[LDA] 1T-PtS2 (remark: without LO-TO splitting): highest Γ-point phonon frequency = 336 1/cm; vs measured: PtS2 (P-3m1): highest zone-centre phonon 343 cm⁻¹ (film, Raman)
[PBEsol] nantokite (CuCl) (remark: without LO-TO splitting): highest Γ-point phonon frequency = 168 1/cm; vs measured: highest zone-centre phonon 166 cm⁻¹ (4.2 K, inelastic neutron scattering)
[revPBE] ZrSnS3 (zirconium tin sulfide) (Pnma) (remark: it relaxed far from the starting structure; without LO-TO splitting): highest Γ-point phonon frequency = 315 1/cm; vs measured: highest zone-centre phonon 331.5 cm⁻¹ (single crystal, 5 K, Raman)
[vdW-DF3-opt2] Li2ZrF6 (lithium zirconium fluoride) (P-31m) (remark: without LO-TO splitting): highest Γ-point phonon frequency = 569 1/cm
[LDA] cubic SrTiO3 (Pm-3m) (remark: without LO-TO splitting): highest Γ-point phonon frequency = 556 1/cm; vs measured: highest zone-centre phonon 546 cm⁻¹ (cubic perovskite, earlier experimental reports)
[r2SCANh] TmPO4 (I41/amd) (remark: without LO-TO splitting): highest Γ-point phonon frequency = 1087 1/cm; vs measured: highest zone-centre phonon 1065 cm⁻¹ (single crystal, 295 K, polarised Raman scattering)
[PET-MAD, harmonic, on a structure that the potential relaxed and DFT didn't] tetragonal BiOBr (remark: without LO-TO splitting): highest Γ-point phonon frequency = 449 1/cm
[r2SCAN+rVV10] 211 MAX phase V2AlC (remark: without LO-TO splitting): highest Γ-point phonon frequency = 705 1/cm
[vdW-DF3-opt2] ErPO4 (I41/amd) (remark: without LO-TO splitting): highest Γ-point phonon frequency = 1035 1/cm; vs measured: highest zone-centre phonon 1058 cm⁻¹ (295 K, micro-Raman)
[r2SCANh] fluorite CdF2 (remark: without LO-TO splitting): highest Γ-point phonon frequency = 316 1/cm; vs measured: highest zone-centre phonon 315 cm⁻¹ (300 K, Raman scattering)
[LDA] CoSb3 (Im-3) (remark: without LO-TO splitting): highest Γ-point phonon frequency = 281 1/cm; vs measured: highest zone-centre phonon 275 cm⁻¹ (infrared reflectivity)
[PBEsol] monoclinic CuO (remark: without LO-TO splitting): highest Γ-point phonon frequency = 541 1/cm; vs measured: highest zone-centre phonon 633.5 cm⁻¹ (monoclinic tenorite, powder, in situ Raman)
[RPBE] double perovskite Ba2MgWO6 (remark: without LO-TO splitting): highest Γ-point phonon frequency = 760 1/cm; vs measured: highest zone-centre phonon 812 cm⁻¹ (powder, Raman)
[HSEsol] Mg3Al2Si3O12 (Ia-3d) (remark: without LO-TO splitting): highest Γ-point phonon frequency = 1088 1/cm
[r2SCAN, harmonic] pyrochlore Y2Ti2O7 (Fd-3m) (remark: without LO-TO splitting): highest Γ-point phonon frequency = 785 1/cm
[MS2] MgO (magnesium oxide) (Fm-3m) (remark: without LO-TO splitting): highest Γ-point phonon frequency = 399 1/cm; vs measured: highest zone-centre phonon 396 cm⁻¹ (rocksalt, single crystal, 300 K, infrared spectroscopic ellipsometry)
[r2SCAN+D3] Sc3CrO6 (scandium chromium oxide) (R-3) (remark: without LO-TO splitting): highest Γ-point phonon frequency = 705 1/cm
[BLYP] NiWO4 (nickel tungsten oxide) (P2/c) (remark: without LO-TO splitting): highest Γ-point phonon frequency = 801 1/cm; vs measured: highest zone-centre phonon 892 cm⁻¹ (monoclinic wolframite, single crystal, 300 K, polarized Raman scattering)
[PET-OMat, harmonic, on a structure that the potential relaxed and DFT didn't] CuFeS2 (I-42d) (remark: without LO-TO splitting): highest Γ-point phonon frequency = 340 1/cm
[HSEsol] skutterudite CoAs3 (Im-3) (remark: without LO-TO splitting): highest Γ-point phonon frequency = 350 1/cm
[PET-MAD, harmonic, on a structure that the potential relaxed and DFT didn't] rock-salt LiBr (Fm-3m) (remark: without LO-TO splitting): highest Γ-point phonon frequency = 158 1/cm; vs measured: LiBr (Fm-3m): highest zone-centre phonon 170 cm⁻¹ (film, far-infrared transmission)
[r2SCAN+rVV10] geikielite (MgTiO3) (R-3) (remark: without LO-TO splitting): highest Γ-point phonon frequency = 721 1/cm; vs measured: highest zone-centre phonon 714 cm⁻¹ (powder, 293 K, Raman spectroscopy)
[vdW-DF3-opt2] γ-CuBr (F-43m) (remark: without LO-TO splitting): highest Γ-point phonon frequency = 133 1/cm; vs measured: highest zone-centre phonon 138 cm⁻¹ (single crystal, 80 K, Raman)
[r2SCAN, harmonic] KNb3O8 (potassium niobium oxide) (Cmcm) (remark: without LO-TO splitting): highest Γ-point phonon frequency = 993 1/cm
[optB86b-vdW] wurtzite GaN (remark: without LO-TO splitting): highest Γ-point phonon frequency = 668 1/cm; vs measured: highest zone-centre phonon 692 cm⁻¹ (300 K, inelastic x-ray scattering)
[optB86b-vdW] delafossite CuInO2 (remark: without LO-TO splitting): highest Γ-point phonon frequency = 644 1/cm; vs measured: highest zone-centre phonon 678 cm⁻¹ (3-layer polytype, powder, Raman)
[r2SCAN+U] ZnCo2O4 (zinc cobalt oxide) (Fd-3m) (remark: without LO-TO splitting): highest Γ-point phonon frequency = 730 1/cm; vs measured: ZnCo2O4 (spinel, Fd-3m): highest zone-centre phonon 686.31 cm⁻¹ (A1g, Raman-active modes only, cation-disordered electrodeposited film)
[PBEsol] magnetoplumbite-type SrFe12O19 (remark: without LO-TO splitting): highest Γ-point phonon frequency = 694 1/cm; vs measured: SrFe12O19 (hexagonal M-type hexaferrite, P63/mmc): highest zone-centre phonon 734 cm⁻¹ (film, 300 K, Raman)
[r2SCANh] Ta3N5 (tantalum nitride) (Cmcm) (remark: without LO-TO splitting): highest Γ-point phonon frequency = 911 1/cm; vs measured: Ta3N5 (orthorhombic Ta3N5, Cmcm): highest zone-centre phonon 910 cm⁻¹ (film, 300 K, Raman spectroscopy)
[PBE+U] o-TbMnO3 (remark: without LO-TO splitting): highest Γ-point phonon frequency = 578 1/cm; vs measured: highest zone-centre phonon 612.2 cm⁻¹ (powder, polarized micro-Raman at room temperature)
[vdW-DF2] NaCl-type NaBr (remark: without LO-TO splitting): highest Γ-point phonon frequency = 127 1/cm; vs measured: NaBr (Fm-3m): highest zone-centre phonon 135 cm⁻¹ (film, far-infrared transmission)
[r2SCAN-L] orthorhombic PdSe2 (Pbca) (remark: without LO-TO splitting): highest Γ-point phonon frequency = 255 1/cm; vs measured: highest zone-centre phonon 271.5 cm⁻¹ (orthorhombic puckered pentagonal layered, 300 K, Raman)